[DFT-PBEsol] SSeV2 [#59], +1.6% (010) biaxial strain, out-of-plane dimension fixed: density of states N(E) averaged over approximately EF ± 0.2 eV = 0.908 states/eV per atom, mean in-plane stress σ∥ (positive = tensile) = 4.306 GPa
[WC] GaInN2 [#115]: theoretical lowest direct bandgap = 0.293 eV [lab value: In0.5Ga0.5N (alloy, wurtzite, P63mc): band gap 1.75 eV (film, 295 K, optical absorption)]